DFT results

| compound | symmetry | case | theory | remark | result | experimental value |
|---|---|---|---|---|---|---|
| trigonal SrRuIrO$_6$ | #149 | neutral krypton interstitial defect (Kr$_\text{i}$), supercell of 27 atoms | r2SCAN+D3(BJ) | doubtful | net spin moment of the cell 3 μB; largest spin moment on one atom 1.399 μB | - |
| tetragonal BaAg$_2$Sn$_2$ | #139 | (100)-oriented surface, 9.6-Å-thick slab | DFT (r2SCAN) | - | work function 3.73 eV | - |
| tetragonal MgZn$_3$O$_4$ | #139 | (100)-oriented surface, 8.5-Å-thick slab | DFT (r2SCAN) | - | computed smallest direct gap 2.109 eV | MgZn3O4 (alloy, P63mc): band gap 3.83 eV (film, optical absorption) |
| hexagonal HfMoNi$_6$ | #187 | - | vdW-DF-cx | - | density of states within about 0.4 eV of the Fermi level 0.727 states/eV per atom | - |
| rhombohedral Sr$_2$ScBiO$_6$ | #148 | (11-20)-oriented surface, 11.6-Å-thick slab | vdW-DF | - | ionization potential 5.85 eV | - |
| tetragonal Sc$_5$Pd$_2$Au | #140 | hafnium atom occupying a scandium lattice site (Hf$_\text{Sc}$) (12-fold site), site fraction 1/20 | hybrid DFT (HSE06) | - | substitution energy 0.59 eV | - |
| trigonal YGaGe | #156 | - | DFT (PBEsol) | - | density of states within about 0.2 eV of the Fermi level 0.139 states/eV per atom; shear modulus (Hill average) 46.35 GPa; Young's modulus (Hill average) 115.8 GPa; elastic constant C11 159.6 GPa; elastic constant C12 61.46 GPa; elastic constant C13 51.92 GPa | - |
| TaNbC | P3m1 | (11-20) surface, 7.8 Å film | DFT (LDA) | - | work function 3.83 eV | - |
| cubic Ti$_6$Ga$_2$O | #225 | (111)-oriented surface, 4.6-Å-thick slab | DFT (r2SCAN) | - | mean distance to the nearest neighbour 2.220 Å; distance between the film's outermost nuclei 2.439 Å; shortest distance between two atoms 2.038 Å | - |
| LiAlTe2 | I-42d | (110) surface, 6.7 Å film | DFT (r2SCAN) | - | electron affinity 3.59 eV | - |
| RhCo2NiAl4 | R-3m | - | DFT (LDA) | - | density of states within about 0.2 eV of the Fermi level 0.665 states/eV per atom; spin polarisation near the Fermi level 3.70 %; largest spin moment on one atom 0.275 μB | - |
| ZrNi$_2$Si | - | film, in (10-10) orientation,, ca. 10 Å thick, in the ordered crystal's own setting, outermost Ni sites occupied by Pt | DFT (PBEsol) | - | mean distance to the nearest neighbour 2.431 Å; height between the outermost atoms 9.163 Å; distance from a replaced site to the nearest atom of the rest of the film 2.417 Å | - |